{"compound": "Nb₂ZnC", "space_group": "P6₃/mmc, hexagonal", "method": "DFT (r2SCAN)", "volume per atom [Å3/atom]": 14.5}
{"compound": "CsNi₃S₄", "space_group": "P6/mmm, hexagonal", "method": "r2SCAN+rVV10", "volume per atom [Å3/atom]": 22.5}
{"compound": "AgSe₂O₅", "space_group": "C2/c, monoclinic", "method": "PBE+D3", "computed band gap [eV]": 0.24}
{"compound": "Zr₂Au", "space_group": "I4/mmm, tetragonal", "method": "DFT-PBE", "ρ [g/cm3]": 9.85, "E_compound − E_competing phases [meV atom⁻¹]": 0, "E_coh [eV/atom]": 5.58, "D(EF) [per eV per atom]": 0.49}
{"compound": "AgNiF4", "space_group": "P21/c", "method": "r2SCAN+rVV10", "ΔHf [eV/atom]": -1.82}
{"compound": "Tl₂SbBr₅", "space_group": "P2₁, monoclinic", "method": "DFT-PBE", "net magnetization [μ_B/atom]": 0.00}
{"compound": "ordered Zr₀.₅Ti₀.₅O₂", "space_group": "P6₄22, hexagonal", "method": "DFT-PBE", "computed band gap [eV]": 3.97, "lab value": "Zr0.5Ti0.5O2 (alloy, Pbcn): band gap 3.65 eV (diffuse reflectance at room temperature)"}
{"compound": "δ-AlO(OH)", "space_group": "Pmn2₁, orthorhombic", "method": "PBE+D3", "computed band gap [eV]": 5.92}